{"formula": "MgZn4S4Se", "sg": "Cm, #8", "case": "neutral zinc vacancy (V_Zn) (site 1 of 4), 30-atom supercell, referenced to the pure elements", "xc": "DFT (LDA)", "remark": "doubtful: it includes the strain energy of another functional's geometry", "ΔE_f [eV]": 3.26}
{"formula": "2H-SiGe", "xc": "DFT (PBEsol)", "isotropic shear modulus μ (Hill approximation) [GPa]": 56.98, "aggregate Young's modulus Y (VRH) [GPa]": 138.5, "C11 [GPa]": 166.7, "C12 [GPa]": 45.16, "C13 [GPa]": 29.03, "C33 [GPa]": 190.7}
{"formula": "AuAg", "case": "(11-20) film, about 9 Å thick ({110} on the underlying cubic axes), with Li for the outermost Ag", "xc": "DFT (PBE)", "E_vac − E_F [eV]": 3.84}
{"formula": "InAlAsSb", "sg": "R3m, #160", "case": "neutral antisite aluminum on the indium sublattice (Al_In), simulation box of 28 atoms", "xc": "DFT (r2SCAN)", "calculated largest eigenvalue gap in the neighborhood of the Fermi level [eV]": 0.445, "calculated E_LUMO − E_HOMO [eV]": 0.445}
{"formula": "BiSb3Se2Te4", "sg": "Cm, #8", "case": "two-dimensional structure, 2-layer stack", "xc": "PET-OMat-S+D3(BJ) (machine-learned potential)", "energy of cleavage [J m⁻²]": 0.40}
{"formula": "defect chalcopyrite zinc aluminum selenide", "case": "neutral aluminum vacancy (V_Al) (site 1 of 2), 35-atom supercell, referenced to the pure elements", "xc": "DFT (PBE)", "ΔE_f [eV]": 4.92}
{"formula": "ReSSe", "sg": "P-1, #2", "case": "two-dimensional structure, 1 layer thick", "xc": "HSE06@PBE", "EA [eV]": 3.70}
{"formula": "orthorhombic InS", "sg": "Pnnm", "xc": "DFT (PBEsol)", "unit-cell edge length a [Å]": 4.383, "lattice constant b [Å]": 10.68, "c-axis lattice parameter [Å]": 3.949, "mass density [g/cc]": 5.279, "mean nearest-neighbour (NN) spacing [Å]": 2.516, "average distance d_avg from In to the 4 nearest atoms [Å]": 2.609, "observed": "a = 4.443, b = 10.642, c = 3.94 Å (diffraction, on the paper's own axes), density = 5.18 g/cm³"}
{"formula": "Al3PAsSb", "sg": "Cm", "case": "(010) surface, 6.1 Å film", "xc": "DFT (PBEsol)", "EA [eV]": 5.15}
{"formula": "willemite-II trisilicon tetranitride", "case": "neutral silicon vacancy (V_Si), simulation box of 28 atoms", "xc": "DFT (PBEsol)", "calculated largest eigenvalue gap in the neighborhood of the Fermi level [eV]": 3.302, "calculated E_LUMO − E_HOMO [eV]": 0.000, "observed": "undoped Si3N4 (amorphous): band gap = 5.0 eV (stoichiometric)"}
{"formula": "nickel monoaluminide", "sg": "R-3m, #166", "case": "zinc at the aluminum position (Zn_Al), site fraction 1/16", "xc": "DFT (PBEsol)", "electronic DOS in a window of about ±0.4 eV centered on the Fermi energy [states/eV per atom]": 0.500}
{"formula": "titanium disilicide", "case": "(001)-oriented slab, thickness ~8 Å, Ta replacing the outermost Ti atoms", "xc": "DFT (PBEsol)", "electronic DOS in a window of about ±0.2 eV centered on the Fermi energy [states/eV per atom]": 0.705}
{"formula": "WTiO4", "sg": "I-4m2, #119", "xc": "DFT (PBE)", "unit-cell edge length a [Å]": 3.936, "c-axis lattice parameter [Å]": 8.717, "mass density [g/cc]": 7.272, "mean nearest-neighbour (NN) spacing [Å]": 1.970, "closest atom–atom distance [Å]": 1.969}
{"formula": "HfSnSi2O8", "sg": "I-4m2, #119", "xc": "DFT (PBE)", "incompressibility [GPa]": 198}
{"formula": "InGa3As2Sb2", "sg": "Cm, #8", "xc": "DFT (PBEsol)", "ΔH_f [eV/atom]": -0.17}
{"formula": "hP12-tungsten diboride", "sg": "P6_3/mmc, #194", "case": "tantalum at the tungsten position (Ta_W), dopant: Ta, 8.33%", "xc": "DFT (PBE)", "remark": "doubtful: the average over energy may be far from the value at the Fermi level itself, and can even change the other way", "electronic DOS in a window of about ±0.4 eV centered on the Fermi energy [states/eV per atom]": 0.288}